DFT results

[r²SCAN] In2B2As3Sb (Cm): atomic volume = 21.4 Å³/atom
[HISS] monoclinic NaMn3O6 (C2/m), (100) slab, d_slab = 9.4 Å: highest spin magnetic moment among all atomic sites = 3.413 μB
[r²SCAN] In3GaSe3S, neutral Se-on-S antisite in a sheet, 32 atoms/cell (remark: doubtful): electron affinity χ = 4.27 eV
[WC] cubic Cs2LuAgF6 (Fm-3m) (remark: doubtful: it includes the strain energy of another functional's geometry): formation energy per atom = -3.05 eV/atom
[r²SCAN] rhombohedral Sr2CaPt7Al2 (R-3m), Pb atom occupying an Al lattice site, 25% Pb-doped: cell length a = 5.622 Å, unit-cell parameter c = 25.57 Å, average distance from the dopant site to its 6 nearest neighbors = 2.679 Å, relative change in mean atomic volume = 2.754 %
[HSE06] monoclinic Au4ZnCdSi2Se8 (Pm): mean Cd–neighbor distance (6 nearest neighbors) = 2.829 Å, mean Zn–neighbor distance (6 nearest neighbors) = 2.694 Å
[HSE12s] triclinic TiNb4TaC6 (P1), neutral C vacancy defect (next to 4 Nb and 2 Ta), 36 atoms/cell: DOS near EF (about ±0.4 eV) = 0.276 states/eV per atom
[r²SCAN] tetragonal AgSn4 (P4/nbm), (101) slab, d_slab = 8.8 Å: work function = 4.18 eV
[PBEsol] HfAgZn, (11-20) film, about 9 Å thick, with Mg for the outermost Ag: work function = 4.40 eV
[r²SCAN] tetragonal Ba4PBiO (I4mm), Sb atom occupying a Bi lattice site, substitution level 1/5: cell length a = 5.175 Å, unit-cell parameter c = 18.34 Å, average distance from the dopant site to its 9 nearest neighbors = 3.714 Å, relative change in mean atomic volume = -0.314 %
[optB88-vdW] tetragonal Ti2TaMn (P4/mmm), (110) slab, d_slab = 8.4 Å (remark: doubtful: it includes the strain energy of another functional's geometry): surface energy γ = 2.28 J m-2
[r²SCAN] orthorhombic Sc2In2GaN5 (Immm), (010) slab, d_slab = 6.8 Å: surface energy γ = 1.05 J m-2
[optB88-vdW] ScHf5N5 (P-1), neutral N interstitial, 33-atom cell, from the pure elements (remark: doubtful: it includes the strain energy of another functional's geometry): defect formation energy = -4.20 eV
[r²SCAN] TiTaV2Ge2 (P4mm), Zr substituting for Ta, 1 in 4: ΔE_sub = -0.82 eV
[HSE06] orthorhombic Ir6Zn5Ge (Cmmm), (010) slab, d_slab = 19.1 Å: DOS near EF (about ±0.2 eV) = 0.243 states/eV per atom
[PBEsol] tetragonal Cs5HF4 (I4/m), (110) slab, d_slab = 6.7 Å: VBM depth below vacuum = 3.17 eV
[PBEsol] cubic Ti4Cu3O12 (Im-3), W atom occupying a Ti lattice site, substitution level 1/8: DOS near EF (about ±0.4 eV) = 0.342 states/eV per atom
[HSE06] tetragonal BaIn3Bi (I4mm), (100) slab, d_slab = 7.3 Å: calculated band-gap energy = 0.00 eV
[HSE06] trigonal BaCoO2 (P3121), (10-10) slab, d_slab = 11.5 Å: highest spin magnetic moment among all atomic sites = 2.563 μB
[PBEsol] trigonal Pb2SnS2Te (P-3m1): elastic tensor component C44 = 49.76 GPa, polycrystalline Poisson's ratio ν (Hill average) = 0.260, longitudinal sound speed in the polycrystalline material = 3.601 km s⁻¹, transverse sound velocity vt of the polycrystalline aggregate = 2.051 km s⁻¹, Debye temperature from elastic constants = 225.5 K
[HSE06] In2V2O7 (C2/m), Pb substituting for In, 25% Pb: calculated ε(lowest unoccupied) − ε(highest occupied) = 1.887 eV, total magnetization of the cell = 3 μB, highest spin magnetic moment among all atomic sites = 0.816 μB
[HSE03] tetragonal SrMg2PtSi (I4mm), Au atom occupying a Pt lattice site, substitution level 1/5: DOS near EF (about ±0.4 eV) = 0.338 states/eV per atom
[PBEsol] monoclinic K2PuCl6 (C2/m): cell length a = 12.62 Å, unit-cell parameter b = 7.158 Å, unit-cell parameter c = 7.363 Å, density ρ = 3.289 g cm⁻³, mean nearest-neighbour distance = 2.691 Å, conventional-cell β = 125.7 ° [measured: b = 7.611 Å (powder X-ray diffraction, on the paper's own axes)]
[r2SCANh] AgCdGaTe3 (Cm): calculated width of the largest electronic gap close to EF = 0.788 eV, calculated ε(lowest unoccupied) − ε(highest occupied) = 0.788 eV